| formula | symmetry | system | method | remark | result | experiment |
|---|---|---|---|---|---|---|
| InSn4AuSb4 | P2 | -0.5% [001] uniaxial strain | DFT (PBEsol) | - | unit-cell parameter a 6.597 Å; lattice parameter b 6.539 Å; c-axis lattice parameter 6.604 Å; mass density 8.011 g cm⁻³; average nearest-neighbor distance ⟨dNN⟩ 2.918 Å; minimum first-shell coordination distance d_min of Sb 2.927 Å | - |
| ullmannite-type BiIrSe | - | +1.6% [111] uniaxial strain | hybrid DFT (HSE06) | - | unit-cell parameter a 6.324 Å; mass density 12.62 g cm⁻³; average nearest-neighbor distance ⟨dNN⟩ 2.595 Å; minimum first-shell coordination distance d_min of Se 2.540 Å; maximum distance from Se to its first-shell neighbors 2.744 Å; mean transverse normal strain -0.418 % | unstrained BiIrSe (P213): a = 6.29 Å; unstrained BiIrSe (pyrite type, P213): density = 12.82 g/cm³ (298 K, ordered, X-ray density) |
| Ta2TiWCo8 | P-4m2 | - | DFT (r2SCAN) | - | unit-cell parameter a 4.748 Å; c-axis lattice parameter 6.709 Å; mass density 11.70 g cm⁻³; average nearest-neighbor distance ⟨dNN⟩ 2.491 Å; minimum first-shell coordination distance d_min of Co 2.361 Å; maximum distance from Co to its first-shell neighbors 2.387 Å | - |
| SnAgNi2 | Ama2 | at 6 GPa | DFT (r2SCAN) | - | unit-cell parameter a 4.362 Å; lattice parameter b 9.590 Å; c-axis lattice parameter 5.350 Å; mass density 10.21 g cm⁻³; average nearest-neighbor distance ⟨dNN⟩ 2.573 Å; minimum first-shell coordination distance d_min of Sn 2.567 Å | - |
| Sn2CoNiSr | P4/nmm | - | DFT (r2SCAN) | - | unit-cell parameter a 4.527 Å; c-axis lattice parameter 10.06 Å; mass density 7.126 g cm⁻³; average nearest-neighbor distance ⟨dNN⟩ 2.714 Å; minimum first-shell coordination distance d_min of Ni 2.568 Å; maximum distance from Ni to its first-shell neighbors 2.568 Å | - |
| VMo2Se2Te4 | P3m1 | +2% equibiaxial strain in (0001) | r2SCAN+rVV10 | - | unit-cell parameter a 3.552 Å; c-axis lattice parameter 20.76 Å; mass density 6.672 g cm⁻³; average nearest-neighbor distance ⟨dNN⟩ 2.667 Å; minimum first-shell coordination distance d_min of Mo 2.719 Å; maximum distance from Mo to its first-shell neighbors 2.727 Å | - |
| TiHf3S4Se4 | P-3m1 | +1.5% equibiaxial strain in (0001) | r2SCAN+D3(BJ) | - | unit-cell parameter a 3.689 Å; c-axis lattice parameter 23.82 Å; mass density 6.078 g cm⁻³; average nearest-neighbor distance ⟨dNN⟩ 2.583 Å; minimum first-shell coordination distance d_min of Se 2.581 Å; maximum distance from Se to its first-shell neighbors 2.650 Å | - |
| Bi3Sc4Se | Cmmm | - | DFT (r2SCAN) | - | unit-cell parameter a 8.344 Å; lattice parameter b 11.77 Å; c-axis lattice parameter 4.157 Å; mass density 7.204 g cm⁻³; average nearest-neighbor distance ⟨dNN⟩ 2.909 Å; minimum first-shell coordination distance d_min of Sc 2.870 Å | - |
| MnLiTl2H6 | P-3m1 | - | DFT (PBEsol) | doubtful | unit-cell parameter a 5.173 Å; c-axis lattice parameter 5.001 Å; minimum first-shell coordination distance d_min of Tl 2.605 Å | - |
| Ga2In2B4AsP7 | P1 | ordered, space group P1, 32% unlike pairs | hybrid DFT (HSE06) | - | unit-cell parameter a 6.190 Å; lattice parameter b 7.111 Å; c-axis lattice parameter 7.342 Å; mass density 4.365 g cm⁻³; average nearest-neighbor distance ⟨dNN⟩ 2.102 Å | - |
| InCo2FeN | P4/mmm | - | DFT (PBEsol) | - | unit-cell parameter a 3.797 Å; c-axis lattice parameter 3.808 Å; mass density 9.151 g cm⁻³; average nearest-neighbor distance ⟨dNN⟩ 2.057 Å | - |
| V3Rh3Co2 | Immm | at 4 GPa | DFT (PBEsol) | - | unit-cell parameter a 3.544 Å; lattice parameter b 3.683 Å; c-axis lattice parameter 14.93 Å; mass density 9.878 g cm⁻³; average nearest-neighbor distance ⟨dNN⟩ 2.481 Å; minimum first-shell coordination distance d_min of Co 2.413 Å | - |